{"compound": "Nb3Pt(100) on top of ZnSiN2(010)", "method": "r2SCAN+rVV10", "minimum atom–atom distance between film and substrate [angstrom]": 2.05, "interface dipole potential [eV]": -0.514}
{"compound": "Rh(001)/ZrSiO4(101)", "method": "r2SCAN+rVV10", "equilibrium interface separation d_eq [angstrom]": 2.03}
{"compound": "In0.9375Ga0.0625As/In0.75Al0.25As on In0.875Al0.125As(001)", "method": "HSE06+SOC", "ΔE_c (In0.75Al0.25As relative to In0.9375Ga0.0625As) [eV]": 0.327, "ΔE_v (In0.9375Ga0.0625As relative to In0.75Al0.25As) [eV]": 0.117, "calculated energy gap of In0.9375Ga0.0625As [eV]": 0.322, "calculated energy gap of In0.75Al0.25As [eV]": 0.766}
{"compound": "interface of β-Ga1.75Al0.25O3 with β-Ga0.75Al1.25O3, strained to β-AlIn0.25Ga0.75O3 (−201)", "method": "a dielectric-dependent hybrid+SOC", "remark": "this method failed a lab check: barrier for holes", "ΔE_v (β-Ga1.75Al0.25O3 relative to β-Ga0.75Al1.25O3) [eV]": 0.253}
{"compound": "interface of β-Ga1.75In0.25O3 with β-Ga0.75Al1.25O3, strained to β-Al0.25Ga1.75O3 (−201)", "method": "a dielectric-dependent hybrid+SOC", "remark": "this method failed a lab check: barrier for holes", "ΔE_v (β-Ga1.75In0.25O3 relative to β-Ga0.75Al1.25O3) [eV]": 0.455}
{"compound": "Pm-3m KZnF3(100) on Fm-3m PbS(100)", "method": "r2SCAN+rVV10 with HSE06 band edges", "ΔE_v (KZnF3 relative to PbS) [eV]": -3.43, "ΔE_c (KZnF3 relative to PbS) [eV]": 2.50}
{"compound": "GaS(0001) on top of In6WO12(0001)", "method": "r2SCAN+rVV10", "work of separation per unit area [J/m^2]": 0.381, "minimum atom–atom distance between film and substrate [angstrom]": 3.02, "interface dipole potential [eV]": -0.540}
{"compound": "Fm-3m CaO(100) on Cmcm La3TaO7(100)", "method": "r2SCAN+rVV10", "work of separation per unit area [J/m^2]": 0.875, "minimum atom–atom distance between film and substrate [angstrom]": 2.38, "interface dipole potential [eV]": 1.23}
{"compound": "Co3Si6H", "space_group": "P-3m1", "method": "r2SCAN", "shear modulus [GPa]": 74, "elastic modulus (E) [GPa]": 195}
{"compound": "Al(100) on top of AgScO2(01-12)", "method": "r2SCAN+rVV10", "minimum atom–atom distance between film and substrate [angstrom]": 1.78, "interface dipole potential [eV]": 1.16}
{"compound": "LaRhO3(110) covered by IrF3(01-12)", "method": "r2SCAN+rVV10 with HSE06 band edges", "ΔE_v (IrF3 relative to LaRhO3) [eV]": 0.0288, "ΔE_c (IrF3 relative to LaRhO3) [eV]": 1.11}
{"compound": "interface of CdSe with Al0.125In0.875P, strained to CdS0.5625Se0.4375 (110)", "method": "HSE06+SOC", "ΔE_v (CdSe relative to Al0.125In0.875P) [eV]": -0.333, "calculated energy gap of CdSe [eV]": 1.35, "calculated energy gap of Al0.125In0.875P [eV]": 1.28}
{"compound": "RhGe/Ga2AsSb(110) interface", "method": "r2SCAN with HSE06 band edges", "remark": "this method failed a lab check: a barrier's change between two contacts on one III–V crystal; this method failed a lab check: a barrier's change between two nitrides or other such compounds on Si or Ge", "n-SBH [eV]": 0.115, "p-SBH [eV]": 0.297}
{"compound": "GaHf3", "space_group": "Pm-3m", "method": "r2SCAN", "net magnetic moment μ [μB per atom]": 0.0}
{"compound": "Ti3AlN(110)/BaSnF6(01-12) stack", "method": "r2SCAN+rVV10 with HSE06 band edges", "remark": "this method failed a lab check: a barrier's change between two metals on one substrate", "n-SBH [eV]": 0.646, "p-SBH [eV]": 7.10}
{"compound": "yttrium(III) oxide (Y2O3)", "space_group": "R-3c", "experiment": "Y2O3 (Ia-3): volume 14.81 Å³/atom (diffraction)", "method": "r2SCAN", "volume [Å³/atom]": 15}
{"compound": "PbTi3O7(001) covered by MgTe(10-10), coincidence cell 2", "method": "r2SCAN+rVV10 with HSE06 band edges", "ΔE_v (MgTe relative to PbTi3O7) [eV]": 0.934, "ΔE_c (MgTe relative to PbTi3O7) [eV]": 0.760}
{"compound": "Sc3Si5/BeTe(001) interface", "method": "r2SCAN with HSE06 band edges", "remark": "this method failed a lab check: a barrier's change between two contacts on one III–V crystal; this method failed a lab check: a barrier's change between two nitrides or other such compounds on Si or Ge", "n-SBH [eV]": 2.03, "p-SBH [eV]": 0.382}
{"compound": "RbHoSe2(0001) covered by rhombohedral Al2O3(0001), coincidence cell 2", "method": "r2SCAN+rVV10 with HSE06 band edges", "remark": "4f levels left out", "ΔE_v (Al2O3 relative to RbHoSe2) [eV]": -4.74, "ΔE_c (Al2O3 relative to RbHoSe2) [eV]": 0.890}
{"compound": "In2Ge2O7(010) covered by Y2Si2O7(010), coincidence cell 2", "method": "r2SCAN+rVV10 with HSE06 band edges", "ΔE_v (Y2Si2O7 relative to In2Ge2O7) [eV]": 0.315, "ΔE_c (Y2Si2O7 relative to In2Ge2O7) [eV]": 3.06}
{"compound": "K2PdCl4(100) covered by PbF2(111)", "method": "r2SCAN+rVV10 with HSE06 band edges", "ΔE_v (PbF2 relative to K2PdCl4) [eV]": -1.38, "ΔE_c (PbF2 relative to K2PdCl4) [eV]": 1.00}
{"compound": "TaS2/MoSe2 monolayer", "method": "r2SCAN+rVV10 with HSE06 band edges", "remark": "this method failed a lab check: a barrier's change between two contacts, against spectra", "n-SBH [eV]": 1.76, "p-SBH [eV]": 0.0444}
{"compound": "LiCl(100) on top of AlP(110), coincidence cell 2", "method": "r2SCAN+rVV10", "work of separation per unit area [J/m^2]": 0.363, "minimum atom–atom distance between film and substrate [angstrom]": 2.32, "interface dipole potential [eV]": -1.19}
{"compound": "P-3m1 Ta2C(01-11) on Fm-3m SrS(100)", "method": "r2SCAN+rVV10 with HSE06 band edges", "remark": "this method failed a lab check: a barrier's change between two metals on one substrate", "n-SBH [eV]": 0.181, "p-SBH [eV]": 3.24}